{"formula": "Th₂NiSi₃", "sg": "Fmmm, No. 69", "xc": "r2SCAN meta-GGA", "enthalpy of formation [eV atom⁻¹]": -0.88}
{"formula": "MnWN2", "sg": "Pbcm", "xc": "r2SCAN meta-GGA", "enthalpy of formation [eV atom⁻¹]": -0.63}
{"formula": "BiSc₄Te₃", "sg": "P-6m2, No. 187", "xc": "r2SCAN+rVV10", "enthalpy of formation [eV atom⁻¹]": -1.25}
{"formula": "CaIr₂GaGe", "sg": "P4/nmm, No. 129", "xc": "r2SCAN meta-GGA", "enthalpy of formation [eV atom⁻¹]": -0.73}
{"formula": "NiCr₂O₄", "sg": "I4₁md, No. 109", "xc": "r2SCAN meta-GGA", "enthalpy of formation [eV atom⁻¹]": -2.06, "expt.": "NiCr2O4 (cubic, Fd-3m): formation enthalpy = -1375.7 kJ/mol (298 K)"}
{"formula": "Ag₂SiSe₂S", "sg": "Cmc2₁, No. 36", "xc": "HSE06+D3", "enthalpy of formation [eV atom⁻¹]": -0.35}
{"formula": "ThWGe₂", "sg": "Pnma, No. 62", "xc": "r2SCAN+rVV10", "enthalpy of formation [eV atom⁻¹]": -0.33}
{"formula": "B2 RhGa", "xc": "r2SCAN+rVV10", "enthalpy of formation [eV atom⁻¹]": -0.74, "expt.": "formation enthalpy = -146 kJ/mol, or -0.759 eV per atom (give or take 0.024, by direct synthesis calorimetry)"}